DFT results

According to r2SCAN, fluoroperovskite cesium calcium fluoride has an atomic volume of 18.5 Å³ per atom.
According to HSE06@PBE, MgPbO2 in P4mm, #99 has a theoretical direct band gap of 3.236 eV.
According to PET-OMat-S (machine-learned potential), FeCo2O4 in Fd-3m, #227 has a shear modulus (VRH average) of 70.80 GPa, an E_VRH of 190.2 GPa, a c11 of 258.9 GPa, a c12 of 173.7 GPa, a c44 of 99.52 GPa and a Hill-averaged Poisson ratio of 0.343.
According to r2SCAN, TaNbC in P-3m1, #164 (+1.5% (11-20) biaxial strain) has an atomic volume of 14.3 Å³ per atom.
According to PBEsol, a sheet of Ga2SeS (+3% biaxial strain in its plane) has a strain energy per atom of 14.52 meV atom⁻¹ and an average in-plane stress σ2D (+ tensile, − compressive) of 2.636 N/m.
According to r2SCAN, Cu (copper) has an atomic volume of 11.5 Å³ per atom. Experiment gives Cu (Fm-3m) a volume of 11.58 Å³/atom (diffraction).
According to PBEsol, AlB2N3 in P3m1, #156 has an atomic volume of 7.4 Å³ per atom.
At the r2SCAN+rVV10 level, SnIn2Te4 in R-3m (remark: doubtful: it includes the strain energy of another functional's geometry) shows a ΔHf of -0.34 eV per atom.
At the LDA level, ReSTe in R3m, #160 shows a density of electronic states g(E) within roughly 0.2 eV on either side of the Fermi level of 0.774 states/eV per atom and a mean Fermi speed of 3.059 10⁵ m/s.
At the SevenNet-l3i5 (machine-learned potential) level, LiCuHf4S8 in F-43m (remark: without LO-TO splitting) shows a highest Γ-point phonon frequency of 414 cm⁻¹.
At the HSE06@PBE level, BaPbSn2O6 in P4/mmm shows a theoretical bandgap energy of 2.85 eV.
At the r2SCAN level, LaSO in Cmce, #64 (ε_[100] = +0.75%, uniaxial) shows a theoretical direct band gap of 2.339 eV.
At the PW91 level, RhGe (rhodium germanide) in Pm-3m, #221 (+4.5% shear, axes [110] and [001]) shows a density of electronic states g(E) within roughly 0.2 eV on either side of the Fermi level of 1.197 states/eV per atom, a mean Fermi speed of 3.347 10⁵ m/s, a strain energy per atom of 3.162 meV atom⁻¹ and a shear stress τ of 1.631 GPa.
According to PBEsol+D3, AlGaP2 in P-4m2, #115 has an atomic volume of 20.3 Å³ per atom.
According to PBE, Sr3CaNb2O9 in P-3m1, #164 has an atomic volume of 14.6 Å³ per atom.
According to LDA, TiN (titanium nitride) in P6_3/mmc, #194 has an atomic volume of 9.4 Å³ per atom. In the lab, TiN (Fm-3m) shows a volume of 9.49 Å³/atom (diffraction).
At the PBEsol level, PtCuNi in F-43m, #216 shows a density of electronic states g(E) within roughly 0.2 eV on either side of the Fermi level of 1.476 states/eV per atom, a mean Fermi speed of 1.674 10⁵ m/s, a spin polarisation in the vicinity of the Fermi level of -71.41 % and a largest on-site spin moment of 0.652 μB.
According to WC, Mg2Mn3O8 in C2/m, #12 has a ΔHf of -2.28 eV per atom.
At the PBEsol level, SiGe7 in P3m1 shows an atomic volume of 22.4 Å³ per atom.
According to r2SCAN+rVV10, Li2Zn2GaSb in Pm, #6 (-2.4% (001) biaxial strain) has a density of electronic states g(E) within roughly 0.4 eV on either side of the Fermi level of 0.142 states/eV per atom.
At the SevenNet-0+D3(BJ) (machine-learned potential) level, Mo2Se3Te in P3m1, #156 (+2.4% (0001) biaxial strain) shows a strain energy per atom of 14.18 meV atom⁻¹ and an average in-plane stress (σxx + σyy)/2 (tensile > 0) of 4.319 GPa.
At the SCAN level, BaSrGa8 in C2/m, #12 (ε_[100] = -2%, uniaxial) shows a density of electronic states g(E) within roughly 0.2 eV on either side of the Fermi level of 0.252 states/eV per atom.
According to PET-OMat-S (machine-learned potential), C15 ScCo2 has an atomic volume of 13.6 Å³ per atom. In experiments on it, the volume is 13.63 Å³/atom (diffraction).
At the r2SCAN level, Ca2Co2SiO7 in P-42_1m, #113 shows a total magnetic moment per atom of 0.00 μ_B/atom.
According to PBE, Ba2SnZrO6 in P4/mmm, #123 has a shear modulus (VRH average) of 92.52 GPa, an E_VRH of 227.3 GPa, a c11 of 270.8 GPa, a c12 of 71.19 GPa and a c13 of 74.33 GPa.
According to LDA, WMoSe3Te in P3m1, #156 (remark: doubtful) has an electron effective mass m* of 0.53 m_e.
According to SevenNet-l3i5+D3(BJ) (machine-learned potential), LuYTa2O8 in C2, #5 has a ΔHf of -3.32 eV per atom.
At the PBE level, L12 Pd3Sn in Pm-3m shows an atomic volume of 16.8 Å³ per atom. In experiments on it, the volume is 15.61 Å³/atom (diffraction).
At the PBEsol level, RuCo2NiSi8 in Cm, #8 (ε_[001] = +1%, uniaxial) shows a density of electronic states g(E) within roughly 0.4 eV on either side of the Fermi level of 0.349 states/eV per atom, a strain energy per atom of 0.624 meV atom⁻¹ and a longitudinal stress in uniaxial tension (+) or compression (−) of 1.492 GPa.
According to CHGNet 0.3.0 (machine-learned potential), ScInAl2N4 in P3m1, #156 (-3% (10-10) biaxial strain, out-of-plane dimension fixed) has a strain energy per atom of 26.03 meV atom⁻¹ and an average in-plane stress (σxx + σyy)/2 (tensile > 0) of -11.68 GPa.
According to optB88-vdW, CdHgS2 in P3m1, #156 (remark: without LO-TO splitting) has a highest Γ-point phonon frequency of 286 cm⁻¹.
At the PBEsol level, La2AlInGeSi in Imm2, #44 shows a maximum distance from Al to its first-shell neighbors of 2.440 angstrom.